MnGa₄ [#229], under biaxial strain of +2% in the (111) plane, other dimensions fixed / DFT-HSE06 / calculated electronic band gap: 0.00 eV; vs experiment: unstrained MnGa4 (Im-3m): band gap 0 eV (a metal, no gap)
YScGa₂N₄ [#12] / N12-SX / calculated electronic band gap: 2.68 eV
ZnSiN₂ (zinc silicon nitride) [#156], uniaxial [11-20] strain of +1.5%, laterally clamped / DFT-r2SCAN / calculated electronic band gap: 1.06 eV
SrIrZn2 [R3m], -3% biaxial strain in the (0001) plane / DFT-r2SCAN / calculated electronic band gap: 0.00 eV
TaVPd₂ [#99] / DFT-HSE06 / calculated electronic band gap: 0.00 eV
Sn2Ge2SSe3 [Pm], +3% biaxial strain in the (001) plane / r2SCANh+SOC / calculated electronic band gap: 1.60 eV
BaGa₂Te₄ [#125], cell parameters taken from BaIn₂Te₄ / DFT-HSE06 / calculated electronic band gap: 1.38 eV
Mg₂CdO₃ [#164], under biaxial strain of +1.6% in the (10-10) plane, other dimensions fixed / DFT-HSE06 / calculated electronic band gap: 3.24 eV
LiLa₂FeO₆ [#148] / PBEsol+DMFT (remark: not the ground state) / calculated electronic band gap: 1.87 eV
Ca₄As₂BrI [#166], [11-20]–[1-100] shear strain: +4.5% / DFT-HSE06 / calculated electronic band gap: 2.10 eV
Ta₂Ru₂CN [#6] / DFT-HSE06 / calculated electronic band gap: 0.00 eV
MnO (manganese(II) oxide) [#36] / DFT-HSE06 (remark: doubtful: it relaxed to a cell whose proportions differ from the given one's by over 8%) / calculated electronic band gap: 1.96 eV; vs experiment: MnO (Fm-3m): band gap 3.6 eV
W₃Mo₃Al₂ [#25] / DFT-HSE06 / calculated electronic band gap: 0.00 eV
K2BaTa2O7 [I4/mmm] / DFT-HSE06 / calculated electronic band gap: 3.51 eV
AgCuGa₂Se₄ [#121] / DFT-HSE06 / calculated electronic band gap: 0.83 eV
Al7InO12 [Pm] / DFT-HSE06 / calculated electronic band gap: 4.48 eV